1. AlBN2 in P-4m2, +2% isotropic strain within the (100) plane: HSE06@PBE calculated direct band gap 4.321 eV
2. InGa3B4O12 in R32, -1.6% isotropic strain within the (0001) plane: GGA-PBE calculated direct band gap 2.766 eV
3. Sn3Ge5S4Se4, 2D sheet, under an in-plane biaxial strain of +3%: HSE calculated direct band gap 1.492 eV
4. orthorhombic GeS in Pnma, +2% uniaxial strain along [010], other dimensions held: HSE06@PBE calculated direct band gap 1.956 eV [experimental value: unstrained GeS (Pnma): smallest direct gap 1.7 eV (single crystal, 20 K, photoreflectance)]
5. Al4Sb3P in P-43m, +2% [111] uniaxial strain: GGA-PBEsol calculated direct band gap 0.807 eV
6. sinoite (Si2N2O), +1% [100] uniaxial strain: PBE0@PBE calculated direct band gap 7.265 eV
7. MgZn2O3 in P3m1, P3m1 order with 17% unlike pairs: rSCAN calculated direct band gap 1.608 eV [experimental value: MgZn2O3 (alloy, P63mc): band gap 3.99 eV (film, optical transmission)]
8. CaIn2Se4 in I-4: r²SCAN calculated direct band gap 2.232 eV
9. WMo2S6, sheet, +3.6% biaxial strain in its plane: HSE calculated direct band gap 1.306 eV
10. cubic CsGeI3 in Pm-3m: GW (G0W0 from LDA) calculated direct band gap 1.065 eV [experimental value: CsGeI3 (R3m): band gap 1.6 eV]
11. Li4Zr2SiGeO10 in P-4m2, in the Li4Ti2SiGeO10 lattice: GGA-PBE calculated direct band gap 4.803 eV
12. NaBaZrBiO6 in F-43m: revPBE calculated direct band gap 1.385 eV
13. K4SnS4 in P-43m, -1.5% isotropic strain within the (001) plane: r2SCAN+D3(BJ) calculated direct band gap 2.309 eV
14. MgLaYO4 in I4mm: B3LYP calculated direct band gap 4.732 eV
15. AgNO2 in Imm2: rVV10 calculated direct band gap 1.615 eV
16. Li2SbNbO6 in Amm2: r2SCAN0 calculated direct band gap 4.277 eV